DFT results

crystal	space group	system	theory	remark	result	experimental value
NiPdP	-	(100) surface slab, around 14 Å in thickness, indices relative to the ordered structure's axes, outermost Ni exchanged for Mn	HSE06	-	mean density of states in a window of roughly ±0.2 eV centred on EF 0.301 states/eV per atom; spin polarization near EF -2.89 %; largest local spin magnetic moment μ_spin 3.730 μB	-
monoclinic Al8CuRh2(010) surface	C2/m	film thickness 13.6 Å	HSE06	-	work function Φ 4.34 eV	-
rhombohedral ordered W0.5Mo0.5Se2	R3m	-	LDA	-	calculated max. energy gap near EF 0.898 eV; calculated energy of the lowest unoccupied state relative to the highest occupied state 0.898 eV	W0.5Mo0.5Se2 (monolayer, P63/mmc): optical gap 1.65 eV (monolayer, 12 K, photoluminescence)
hexagonal Ti4GeC2P	P-6m2	neutral interstitial germanium, vs. pure elements, 32 atoms/cell	GGA-PBEsol	-	defect formation energy 2.91 eV	-
rhombohedral Al4NP3(11-20) surface	R3m	film thickness 3.7 Å	MACE-MPA-0+D3(BJ) (machine-learned potential)	-	surface energy γ 0.77 J/m²	-
monoclinic silica (SiO2)	C2/m	palladium replacing silicon (site 1 of 2), substitution level 1/12	GGA-PBEsol	doubtful: it relaxed to a cell whose proportions differ from the given one's by over 8%	substitutional energy 11.19 eV	-
tetragonal ZnPd9Ta2	P4/mmm	neutral tantalum vacancy, supercell of 24 atoms	BEEF-vdW	-	mean density of states in a window of roughly ±0.4 eV centred on EF 0.640 states/eV per atom	-
monoclinic SnGeSSe	P2_1/m	2D slab, 2-layer stack	LDA	-	cleavage energy Ecl 0.33 J/m²	-
NbWO4	I41md	(110) surface, 9.8 Å film	HSE06	doubtful	EA 4.83 eV	-
trigonal Pd2ZrLaSb2	P-3m1	-	TM	-	calculated energy gap 0.00 eV	-
In7Te	Fm-3m	neutral N interstitial, 32-atom cell	HSE06	-	mean density of states in a window of roughly ±0.4 eV centred on EF 0.404 states/eV per atom	-
La2MgP2	-	(100) surface slab, around 12 Å in thickness, indices relative to the ordered structure's axes, outermost La exchanged for Y	LDA	-	calculated energy gap 0.00 eV	-
InAl4P2As3	Cm	(010) surface, 8.0 Å film	HISS	-	VBM depth below vacuum 6.23 eV	-
KSnBr3	Cmcm	(100) surface, 4.3 Å film	HSE06	-	calculated energy gap 3.14 eV	-
rhombohedral AlCoTi2(11-20) surface	R3m	film thickness 7.1 Å	r²SCAN	doubtful	surface energy γ 1.61 J/m²	-
tetragonal Pd3Ca4Sb8	P-4m2	cadmium replacing palladium (site 2 of 3), substitution level 1/6	GGA-PBEsol	-	mean density of states in a window of roughly ±0.4 eV centred on EF 0.576 states/eV per atom	-